DFT results

[r2SCAN meta-GGA] La2NiZn3 (Pmm2, No. 25): nearest neighbours (Ni–Zn) = 2.54 Å, nearest neighbours (Zn–Zn) = 2.57 Å, nearest neighbours (La–Ni) = 3.02 Å, nearest neighbours (La–Zn) = 3.09 Å
[r²SCAN+rVV10] Tl4PbCl6 (R-3c, No. 167): field gradient Vzz (Pb) = -0.86 ×10²¹ V/m², field gradient's asymmetry (Pb) = 0.00, field gradient Vzz (Cl) = 3.72 ×10²¹ V/m², field gradient's asymmetry (Cl) = 0.49, quadrupole coupling size (Cl) = 7.36 MHz, highest NQR line (Cl) = 3.82 MHz
[r2SCAN meta-GGA] Ni2CoSi (P21/m, No. 11): formation energy = -0.3 eV/atom
[r2SCAN meta-GGA] Ca2PdAu (Fm-3m): permittivity at 633 nm (ε1) = -13, permittivity at 633 nm (ε2) = 10
[r²SCAN+U] LiMnCrO4 (Imma): mean Bader basin volume (Li) = 3.1 Å³, mean Bader basin volume (Mn) = 6.7 Å³, mean Bader basin volume (Cr) = 7.7 Å³, mean Bader basin volume (O) = 12.8 Å³
[r²SCAN+rVV10] PaPuSe4 (P4/mmm, No. 123): interband ε2 (0.5 eV) = 3.2, interband ε2 (0.75 eV) = 4.6, interband ε2 (1 eV) = 6.7, interband ε2 (1.25 eV) = 3.9, interband ε2 (1.5 eV) = 3.4, interband ε2 (2 eV) = 13
[r²SCAN+rVV10] CsKS (Pnma): electron density of states mass = 0.31 m_e, effective density of conduction states at 300 K = 4.4e+18 per cm³, distance to the next conduction band = 0.25 eV, hole mass = 3.9 m_e, hole density of states mass = 5.2 m_e, effective density of valence states at 300 K = 3e+20 per cm³
[r2SCAN meta-GGA] CePt3Al5 (Pnma, No. 62): volume = 17 Å³/atom; vs observed: volume = 17.29 Å³/atom (291 K, diffraction)
[r2SCAN meta-GGA] HfTiFe2Ir2Ga2 (P-4m2, No. 115): shear modulus = 121 GPa, Young's modulus = 307 GPa, Poisson ratio = 0.27, density = 12.9 g/cm³, hydrostatic bulk modulus = 224 GPa, universal anisotropy index = 0.07
[r2SCAN meta-GGA] LaCu4Si3 (P4/mmm, No. 123): states at the Fermi level per eV per atom of its element (La 5d) = 0.55, states at the Fermi level per eV per atom of its element (La 4f) = 0.078, states at the Fermi level per eV per atom of its element (Cu 3d) = 0.14, states at the Fermi level per eV per atom of its element (Si 3p) = 0.40
[r2SCAN meta-GGA] MgGaF5 (C2221, No. 20): mean Bader basin volume (Mg) = 4.6 Å³, mean Bader basin volume (Ga) = 6.5 Å³, mean Bader basin volume (F) = 13.1 Å³
[r2SCAN meta-GGA] CaPd5 (P6/mmm, No. 191): interband ε2 (0.5 eV) = 38, interband ε2 (0.75 eV) = 38, interband ε2 (1 eV) = 50, interband ε2 (1.25 eV) = 41, interband ε2 (1.5 eV) = 27, interband ε2 (2 eV) = 16
[r²SCAN shifted to the HSE06 gap+SOC] SrCa2PbS4 (Imma, No. 74): refractive index at 589 nm (along a) = 2.60, refractive index at 589 nm (along b) = 2.61, refractive index at 589 nm (along c) = 2.59
[r²SCAN+rVV10] TaNi2TeSe2 (P21/m, No. 11): plasma frequency = 1.78 eV, rms Fermi velocity = 2.53 ×10⁵ m/s, resistivity times mean free path = 42.4 ×10⁻¹⁶ Ω m², lowest plasma frequency = 1.01 eV, highest plasma frequency = 2.55 eV, resistivity times mean free path along best axis = 21.1 ×10⁻¹⁶ Ω m²
[r²SCAN+U] ZnCoO(PO4) (P-1): nearest neighbours (P–O) = 1.51 Å, nearest neighbours (Co–O) = 1.83 Å, nearest neighbours (Zn–O) = 1.94 Å
[r2SCAN meta-GGA] Sr2Ir2ZnGa (Ibam, No. 72): states at Fermi level with spin-orbit coupling = 0.23 per eV per atom
[r²SCAN+U+rVV10] Tl3FeCl6 (Cmc21, No. 36): formation energy = -1.1 eV/atom
[r2SCAN meta-GGA] MgV2O6 (C2/m, No. 12): electron density of states mass = 7.3 m_e, effective density of conduction states at 300 K = 5e+20 per cm³, distance to the next conduction band = 0.00 eV, hole mass = 4.9 m_e, hole density of states mass = 4.6 m_e, effective density of valence states at 300 K = 2.5e+20 per cm³
[r2SCAN meta-GGA] Ba5NiAu (C2/c, No. 15): magnetisation = 0.022 T, spin polarisation at Fermi level = -2 %
[r²SCAN+U] NiCo2Ti3(PO4)6 (R3, No. 146): distance to the next valence band of its spin = 0.00 eV, distance to the valence top of the other spin = 0.11 eV
[r2SCAN meta-GGA] Nb2V5W2 (P-1): states at the Fermi level per eV per atom of its element (Nb 4d) = 0.66, states at the Fermi level per eV per atom of its element (V 3d) = 1.13, states at the Fermi level per eV per atom of its element (W 5d) = 0.49
[r²SCAN+rVV10] Eu3P2S8 (R-3c, No. 167): volume = 25 Å³/atom
[r2SCAN meta-GGA] MgIr4Ga3 (R-3m): interband ε2 (3 eV) = 14, interband ε2 (5 eV) = 7.0
[r2SCAN meta-GGA] K2Cr3O10 (P21/c): electron mass (along b) = 27 m_e, electron mass (at 10° from c) = 28 m_e, electron mass (at 10° from the normal to the bc plane) = 39 m_e
[r²SCAN+rVV10] AgTaTe4 (P-1, No. 2): electrons per atom (filled shells, Ag 4d) = 9.8, band centre from the Fermi level (filled shells, Ag 4d) = -4.50 eV, electrons per atom (filled shells, Ta 5d) = 4.1, band centre from the Fermi level (filled shells, Ta 5d) = -2.88 eV, electrons per atom (filled shells, Te 5s) = 1.9, band centre from the Fermi level (filled shells, Te 5s) = -11.51 eV
[r²SCAN+rVV10] Cs5HBr4 (I4/mmm, No. 139): mean electron effective mass = 0.59 m_e
[r2SCAN meta-GGA] Ti3IrAl2N (Fd-3m, No. 227): nearest neighbours (Ti–N) = 2.14 Å, nearest neighbours (Ir–Al) = 2.49 Å
[r2SCAN meta-GGA] PdAuBi (Cmcm, No. 63): absorption of a small sphere in water (400 to 700 nm) = 13 μm²/μm³, absorption of a small sphere in water (700 to 1350 nm) = 3.6 μm²/μm³
[r2SCAN meta-GGA] Ag4ScF7 (C2/m): formation energy = -2.1 eV/atom
[r2SCAN meta-GGA] LaCuSn2 (Cmcm, No. 63): nearest neighbours (Cu–Sn) = 2.51 Å, nearest neighbours (La–Sn) = 3.43 Å
[r2SCAN meta-GGA] PdCu2Au3In3 (P-62m, No. 189): electrons per atom (filled shells, In 5s) = 1.2, band centre from the Fermi level (filled shells, In 5s) = -6.44 eV, electrons per atom (filled shells, In 5p) = 2.4, band centre from the Fermi level (filled shells, In 5p) = -4.05 eV
[r²SCAN shifted to the HSE06 gap] Li2YScPd2Sn2 (P-4m2): calculated onset above band gap = 0.63 eV, onset of direct absorption at 10 per μm = 1.12 eV, direct absorption at 589 nm = 39 per μm, efficiency of an ideal solar cell 0.5 μm thick by direct absorption = 6.7 %